Computed values

LuNbO4 (lutetium orthoniobate) in No. 13 by HSE06@PBE => theoretical energy gap 5.5 eV
Ba3O6ScV in No. 15 by r²SCAN => net spin moment 0.2 μ_B/atom
B1 indium mononitride by GGA-PBEsol => Voigt–Reuss–Hill shear modulus 104.9 GPa, E_VRH 263.3 GPa, elastic constant C11 287.9 GPa, elastic constant C12 124.9 GPa, elastic constant C44 124.1 GPa, VRH Poisson's ratio 0.255
Pb4Se5Sn in No. 139, (001) in-plane biaxial strain of +3% by GGA-PBEsol => out-of-plane strain normal to (001) -0.435 %
ordered Si0.5Sn0.5 in No. 51 by GFN1-xTB (tight binding) => lowest zone-center optical phonon frequency (negative if imaginary) 20.20 1/cm
ordered Cu2Cd0.5Zn0.5SnS4 in No. 111, (001) in-plane biaxial strain of -1% by PET-MAD-S 1.6 (machine-learned potential) => V/N 20 Å³/atom
Zn2MgBr6 in P-3m1 by WC (remark: doubtful: it relaxed to a cell whose proportions differ from the given one's by over 8%) => V/N 26 Å³/atom
D019 Fe3Sn in No. 194 by GGA-PBEsol => net spin moment 1.7 μ_B/atom [measured: saturation moment per atom = 1.7 μB (single crystal, 2 K, SQUID magnetometry)]
S2Se2VW, nanosheet, same cell size and shape as WMoS2Se2 by GGA-PBE => density of states within about 0.2 eV of the Fermi energy 0.342 states/eV per atom, spin polarization near the Fermi level 6.23 %, largest single-site spin moment (m_max) 0.475 Bohr magnetons
antifluorite Mg2Sn in Fm-3m by PBE+D3(BJ) (remark: doubtful) => density of states within about 0.2 eV of the Fermi energy 0.078 states/eV per atom
ordered SrHf0.5Ti0.5O3 in No. 123 by GGA-PBE (remark: doubtful) => harmonic mean of the directional hole effective masses 1.221 m₀
wurtzite aluminium arsenide in No. 186 by GW (G₀W₀@LDA) => theoretical energy gap 2.2 eV [measured: AlAs (F-43m): band gap = 2.17 eV (298 K)]